Calculated properties

Compound & Space group & Case & Functional & Remark & Calculated minimum direct band gap [eV] & measured \\
\hline
zinc-blende BP & F-43m & (110) surface, 11.3 Å film & DFT (PBE) & - & 1.115 & BP (F-43m): smallest direct gap = 4.25 eV (film, photo- and electroreflectance) \\
CdHgS2 & P3m1 & (11-20) surface, 8.3 Å film & PW91 & - & 1.527 & - \\
AlGaSb2 & R3m & - & PBE0@PBE & - & 1.177 & - \\
MgTe & P6_3mc & - & HSE06@PBE & - & 3.255 & MgTe (zincblende, F-43m): band gap = 3.4 eV (direct, low temperature) \\
AgLiF2(100) surface & Pmn2_1 & 6.3 Å film & rSCAN & - & 2.298 & - \\
La3SiI5 & P-1 & - & r2SCAN meta-GGA & - & 0.535 & - \\
ZrHfO4(001) surface & P2_1/c & 8.0 Å film & HSE03 & - & 4.597 & - \\
MgAgAs-type PtTiGe(110) surface & - & 4.2 Å film & DFT (PBEsol) & doubtful: the gap is so narrow that the bands may be crossed or inverted & 0.294 & - \\
GaAlAsSb & P3m1 & (11-20) surface, 6.3 Å film & HSE06 hybrid DFT & - & 1.519 & - \\
ScGe2SbSe5 & P3m1 & two-dimensional (2D) nanosheet, 1 layer & DFT-LDA & - & 0.750 & - \\
Al2Ga3As5 & Cm & - & DFT (PBEsol) & - & 0.955 & Al0.40Ga0.60As (alloy, F-43m): band gap = 1.92 eV (film, 296 K, band-edge photoluminescence peak energy, composition by AES) \\
rutile HfO2(001) surface & - & 9.7 Å film & DFT (PBE) & - & 3.945 & bulk HfO2 (phase not stated): smallest direct gap = 5.9 eV \\
MoW2Si6 & C222 & - & HSE06 hybrid DFT & - & 0.997 & - \\
Ta2O5(010) surface & Pmmn & 6.5 Å film & DFT (PBE) & - & 2.837 & bulk Ta2O5 (Amm2): band gap = 4.0 eV (powder, diffuse reflectance) \\
Cd2HgS2Te & P3m1 & (11-20) surface, 4.3 Å film & r2SCAN meta-GGA & - & 2.187 & - \\
Na2Te & Fm-3m & - & GLLB-SC & - & 4.468 & - \\
TiO2 & P6_222 & - & LAK & - & 4.125 & TiO2 (anatase, I41/amd): smallest direct gap = 3.5 eV \\
beta-Si3N4 & P63/m & (0001) surface, 4.4 Å film & PBE0@PBE & - & 3.574 & bulk Si3N4 (Fd-3m): band gap = 5.05 eV \\
PbSnO2 & P4mm & - & HSE06@PBE & - & 2.496 & - \\
SnHfO4(100) surface & Cmmm & 10.1 Å film & DFT (PBE) & - & 0.894 & - \\
TaAlN2O(010) surface & Cc & 12.2 Å film & B3LYP & - & 2.745 & - \\
LiAgS(100) surface & Cmcm & 4.5 Å film & DFT (PBE) & - & 2.225 & - \\
Cs2O(11-20) surface & R-3m & 6.4 Å film & r2SCAN meta-GGA & - & 0.891 & bulk Cs2O (R-3m): smallest direct gap = 2.2 eV (powder, 4.2 K, optical absorption) \\
SnSi2Ge3(100) surface & I-4m2 & 6.1 Å film, hydrogen-capped & PBE0@PBE & - & 2.380 & - \\